At the GLLB-SC level, K2NiF4-type F₄Rb₂Zn shows a mean electron effective mass of 0.64 m_e.

According to SevenNet-l3i5 (machine-learned potential), IrGe (C2/m) has a formation energy of -0.3 eV/atom. As measured, IrGe (Pnma) has a formation enthalpy of -66.21 kJ/mol, or -0.3431 eV/atom (direct synthesis calorimetry).

According to optPBE-vdW, C₃N₂Ti₆ (C2/m, No. 12) (-1% (010) biaxial strain) has a density of states within about 0.4 eV of the Fermi level of 0.369 states/eV per atom, an energy relative to the unstrained cell of 3.344 meV/atom and a mean in-plane stress, positive in tension of -4.852 GPa.

According to r2SCAN, AlGa₆N₆Sb (R3m, No. 160) has a volume of 14 Å³/atom.

At the PET-OMAD-S (machine-learned potential) level, GeNb₂Si₂TaTi₃ (Cm, No. 8) shows a bulk modulus of 164 GPa.

At the PBEsol+U level, Co₂GdGe₂ (I4/mmm, No. 139) (+4.5% [001]/[100] shear strain) shows a density of states within about 0.4 eV of the Fermi level of 0.708 states/eV per atom and a largest spin moment on one atom of 6.936 μB.

At the r2SCAN level, Pb7S5Se2 (C2/m) (+3% biaxial strain in the (001) plane) shows a theoretical band gap of 0.4 eV.

At the BEEF-vdW level, Pd₃Sc₄Zn (P4/mmm, No. 123) shows a volume of 19 Å³/atom.

According to r2SCAN, ScRuZn5 (P4/mmm) (+2.4% biaxial strain in the (001) plane, other dimensions held) has a theoretical band gap of 0.0 eV.

At the r2SCAN+rVV10 level, FeHf₃Ir₂ (P4/mmm, No. 123) (+2.4% (001) biaxial strain) (remark: doubtful) shows a density of states within about 0.2 eV of the Fermi level of 0.633 states/eV per atom.

At the PET-OMAD-S (machine-learned potential) level, BeMg₃S₂Se₂ (R3m, No. 160) shows a volume of 22 Å³/atom.

According to LDA, Bi₂Ga₂Te₅ (P-3m1, No. 164) has a density of states within about 0.2 eV of the Fermi level of 0.387 states/eV per atom.